Ga4TeSe2S in Cm, ε_biax = +1.2% in the (001) plane by LDA -> volume 22.4 Å³/atom
ordered ZnS0.5Se0.5 in P3m1, ε_biax = -3.6% in the (0001) plane by MACE-MPA-0 (machine-learned potential) -> volume 20.9 Å³/atom
CeTh2O6 in Immm, -1.6% axial strain in the [001] direction by r2SCAN+D4 -> volume 14.1 Å³/atom
ordered Sn0.5Ge0.25Si0.25 in P3m1 by RPBE -> volume 29.8 Å³/atom
Zr2Sr2OSe5 in Amm2, at p = 4.5 GPa by PBE -> volume 24.3 Å³/atom
hydrogen chloride in I4mm, at p = 3 GPa by rev-vdW-DF2 -> volume 15.3 Å³/atom [measured: HCl (Cmc21) at ambient pressure: volume 19.77 Å³/atom (diffraction)]
NiPd in R-3m, ε_biax = +0.75% in the (0001) plane by CHGNet 0.3.0 (machine-learned potential) -> volume 13.5 Å³/atom
Lu2TaNbO8 in P2, +1.2% biaxial strain in the (010) plane by PBE -> volume 12.3 Å³/atom